Computed values

[PBE+U] hexagonal Co5Mn6Gd3B4 (P6/mmm): lattice constant a = 5.137 Å, lattice constant c = 9.939 Å
[GGA-PBEsol] In3PAsSb (P3m1): lattice constant a = 4.355 Å, lattice constant c = 10.71 Å, density = 5.401 g/cm³, mean distance to the nearest neighbour = 2.622 Å
[LDA] trigonal InSc2N3 (P-3m1): lattice constant a = 3.186 Å, lattice constant c = 15.51 Å, density = 6.008 g/cm³, mean distance to the nearest neighbour = 2.240 Å
[GGA-PBEsol] rhombohedral Ga5As3Sb2 (R3m), +1.2% isotropic strain within the (11-20) plane: lattice constant a = 4.171 Å, lattice constant c = 51.15 Å, density = 5.335 g/cm³, mean distance to the nearest neighbour = 2.513 Å, shortest distance from As to its first shell of neighbours = 2.461 Å, longest distance from As to its first shell of neighbours = 2.530 Å
[GGA-PBEsol] cubic ScMg4Na (F-43m), uniaxially strained by +1.2% along [111]: lattice constant a = 8.422 Å, density = 1.836 g/cm³, mean distance to the nearest neighbour = 3.126 Å, shortest distance from Sc to its first shell of neighbours = 3.475 Å, longest distance from Sc to its first shell of neighbours = 3.679 Å, mean transverse strain = -0.174 %
[GGA-PBE] WReO6, sheet: lattice constant a = 3.743 Å, lattice constant b = 3.778 Å, mean distance to the nearest neighbour = 1.809 Å, height between the outermost atoms = 6.356 Å, shortest distance from W to its first shell of neighbours = 1.693 Å, longest distance from W to its first shell of neighbours = 1.974 Å
[GGA-PBE] tetragonal Bi2GaIn (P4/mmm): lattice constant a = 4.033 Å, lattice constant c = 6.933 Å, density = 8.873 g/cm³, mean distance to the nearest neighbour = 3.317 Å, shortest distance from Bi to its first shell of neighbours = 3.296 Å, longest distance from Bi to its first shell of neighbours = 4.033 Å
[r²SCAN] monoclinic LuYSi2O7 (C2/m), -1% isotropic strain within the (100) plane: lattice constant a = 10.54 Å, lattice constant b = 8.823 Å, lattice constant c = 6.762 Å, density = 5.134 g/cm³, mean distance to the nearest neighbour = 1.734 Å, shortest distance from Y to its first shell of neighbours = 2.230 Å
[GGA-PBE] monoclinic Ti3NbSi2Ge2 (Pm), -1.5% isotropic strain within the (001) plane: lattice constant a = 4.510 Å, lattice constant b = 3.583 Å, lattice constant c = 7.672 Å, density = 5.866 g/cm³, mean distance to the nearest neighbour = 2.595 Å, shortest distance from Ge to its first shell of neighbours = 2.644 Å
[GGA-PBE] Ta2NbSbO10 (Pm), +1% uniaxial strain along [100]: lattice constant a = 3.932 Å, lattice constant b = 3.874 Å, lattice constant c = 13.11 Å, density = 6.127 g/cm³, mean distance to the nearest neighbour = 1.914 Å, shortest distance from Ta to its first shell of neighbours = 1.862 Å
[r²SCAN] rhombohedral Sc5Y2N7 (R-3m), -2.25% isotropic strain within the (0001) plane: lattice constant a = 3.197 Å, lattice constant c = 56.62 Å, density = 4.977 g/cm³, mean distance to the nearest neighbour = 2.272 Å, shortest distance from N to its first shell of neighbours = 2.257 Å, longest distance from N to its first shell of neighbours = 2.358 Å
[r2SCAN+rVV10] TiPtSe4 (C2/m): lattice constant a = 13.32 Å, lattice constant b = 3.629 Å, lattice constant c = 6.128 Å, density = 6.929 g/cm³, mean distance to the nearest neighbour = 2.536 Å, β of the conventional cell = 115.3 °
[GGA-PBE] La2TiO5 (Pnma): lattice constant a = 11.06 Å, lattice constant b = 3.933 Å, lattice constant c = 11.54 Å, density = 5.367 g/cm³, mean distance to the nearest neighbour = 2.084 Å, shortest distance from La to its first shell of neighbours = 2.394 Å [lab value: a = 11.009, b = 3.943, c = 11.406 Å (diffraction, on the paper's own axes), density = 5500 kg/m³, or 5.5 g/cm³]
[GGA-PBE] MgCo6Ge2Si4 (P6/mmm): lattice constant a = 4.949 Å, lattice constant c = 7.570 Å
[GGA-PBE] trigonal Ga2NP (P3m1), +1.5% isotropic strain within the (0001) plane: lattice constant a = 3.608 Å, lattice constant c = 5.862 Å, density = 4.635 g/cm³, mean distance to the nearest neighbour = 2.101 Å, shortest distance from N to its first shell of neighbours = 1.979 Å, longest distance from N to its first shell of neighbours = 2.154 Å
[GGA-PBEsol] tetragonal SnZrSr2O6 (I4/m): lattice constant a = 5.710 Å, lattice constant c = 8.240 Å, density = 5.949 g/cm³, mean distance to the nearest neighbour = 2.165 Å, shortest distance from Sr to its first shell of neighbours = 2.600 Å, longest distance from Sr to its first shell of neighbours = 2.855 Å
[GGA-PBEsol] Ge3N4 (I-43d), -0.75% biaxial strain in the (111) plane: lattice constant a = 6.782 Å, density = 5.834 g/cm³, mean distance to the nearest neighbour = 1.840 Å, shortest distance from N to its first shell of neighbours = 1.839 Å, longest distance from N to its first shell of neighbours = 1.845 Å, strain normal to the (111) plane = 0.352 % [lab value: unstrained Ge3N4 (phase not stated): density = 5.25 g/cm³ (300 K)]
[GGA-PBEsol] monoclinic Ge5SiN8 (Pm), +2% isotropic strain within the (100) plane: lattice constant a = 7.914 Å, lattice constant b = 3.115 Å, lattice constant c = 8.148 Å, density = 4.844 g/cm³, mean distance to the nearest neighbour = 1.820 Å, shortest distance from N to its first shell of neighbours = 1.746 Å
[rev-vdW-DF2] trigonal Ga3InN3Sb (P3m1), +1% isotropic strain within the (0001) plane: lattice constant a = 3.235 Å, lattice constant c = 14.31 Å, density = 6.241 g/cm³, mean distance to the nearest neighbour = 2.100 Å, shortest distance from In to its first shell of neighbours = 2.258 Å, longest distance from In to its first shell of neighbours = 2.258 Å
[GGA-PBEsol] Zn5S2Se2Te (I-4m2), +2% uniaxial strain along [001]: lattice constant a = 3.955 Å, lattice constant c = 28.42 Å, density = 5.054 g/cm³, mean distance to the nearest neighbour = 2.415 Å, shortest distance from Se to its first shell of neighbours = 2.444 Å, longest distance from Se to its first shell of neighbours = 2.446 Å
[GGA-PBEsol] monoclinic W3Ta2Ge5Si5 (Cm), uniaxially strained by -3.6% along [010]: lattice constant a = 8.170 Å, lattice constant b = 4.477 Å, lattice constant c = 12.29 Å, density = 11.09 g/cm³, mean distance to the nearest neighbour = 2.612 Å, shortest distance from Ta to its first shell of neighbours = 2.606 Å
[PBE+D3(BJ)] tetragonal tungsten trisulfide (P4/nmm), at 0.5 GPa: lattice constant a = 6.299 Å, lattice constant c = 5.598 Å, density = 4.187 g/cm³, mean distance to the nearest neighbour = 2.215 Å, shortest distance from S to its first shell of neighbours = 2.124 Å, longest distance from S to its first shell of neighbours = 2.307 Å
[GGA-PBEsol] rhombohedral InScB2O6 (R-3), uniaxially strained by +2.4% along [1-100]: lattice constant a = 4.891 Å, lattice constant c = 15.17 Å, density = 4.468 g/cm³, mean distance to the nearest neighbour = 1.536 Å, shortest distance from In to its first shell of neighbours = 2.172 Å, longest distance from In to its first shell of neighbours = 2.203 Å
[rev-vdW-DF2] tetragonal GeZrO3 (I4/m), at 0.5 GPa: lattice constant a = 12.66 Å, lattice constant c = 3.890 Å, density = 4.513 g/cm³, mean distance to the nearest neighbour = 1.930 Å, shortest distance from Zr to its first shell of neighbours = 1.942 Å, longest distance from Zr to its first shell of neighbours = 2.055 Å